fluorite-type Al2Cu / MACE-MPA-0 (machine-learned potential) / shear modulus (VRH average) 52.13 GPa / Young's modulus (Voigt–Reuss–Hill average) 133.1 GPa / C11 161.5 GPa / C12 68.29 GPa / C44 56.19 GPa / Voigt-Reuss-Hill Poisson ratio ν_VRH 0.277 [expt.: Al2Cu (I4/mcm): shear modulus = 41.4 GPa (4.2 K, ultrasonic pulse-echo), Poisson's ratio = 0.34; Al2Cu (theta phase, I4/mcm): Young's modulus = 109.9 GPa (4.2 K, pulse-echo-overlap ultrasound)]
ordered Ga0.25In0.75As0.75Sb0.25 (#25) / MACE-MPA-0 (machine-learned potential) / shear modulus (VRH average) 20.85 GPa / Young's modulus (Voigt–Reuss–Hill average) 54.85 GPa / Voigt-Reuss-Hill Poisson ratio ν_VRH 0.315 / Vickers hardness predicted by an empirical model 3.148 GPa / longitudinal wave speed cL in a polycrystal 3.817 km s⁻¹ / polycrystalline transverse sound velocity 1.982 km s⁻¹
Zr3Co2Ni2Si5 (Pmm2) / MACE-MPA-0 (machine-learned potential) / shear modulus (VRH average) 45.19 GPa / Young's modulus (Voigt–Reuss–Hill average) 122.9 GPa
InGaAlSb3 (Cm) / MACE-MPA-0 (machine-learned potential) / shear modulus (VRH average) 22.68 GPa / Young's modulus (Voigt–Reuss–Hill average) 58.53 GPa
ordered Mg0.25Hg0.75O (#6) / SevenNet-0+D3(BJ) (machine-learned potential) / shear modulus (VRH average) 10.32 GPa / Young's modulus (Voigt–Reuss–Hill average) 29.87 GPa / Voigt-Reuss-Hill Poisson ratio ν_VRH 0.448 / longitudinal wave speed cL in a polycrystal 3.513 km s⁻¹ / polycrystalline transverse sound velocity 1.083 km s⁻¹ / elastic Debye temperature θD 144.9 K
ordered Ga0.5In0.5CuO2 (#164) / MACE-MPA-0 (machine-learned potential) / shear modulus (VRH average) 43.81 GPa / Young's modulus (Voigt–Reuss–Hill average) 118.1 GPa / C11 176.9 GPa / C12 83.61 GPa / C13 87.25 GPa / C33 336.9 GPa
CrAl5 (R-3c) / PET-OMat-S (machine-learned potential) / shear modulus (VRH average) 66.26 GPa / Young's modulus (Voigt–Reuss–Hill average) 161.4 GPa / C11 169.4 GPa / C12 40.98 GPa / C13 64.45 GPa / C33 185.5 GPa
Bi1 O6 Sc2 Ti1 (#146) / MACE-MPA-0 (machine-learned potential) / shear modulus (VRH average) 49.38 GPa / Young's modulus (Voigt–Reuss–Hill average) 132.2 GPa / C11 225.7 GPa / C12 124.3 GPa / C13 91.30 GPa / C33 181.4 GPa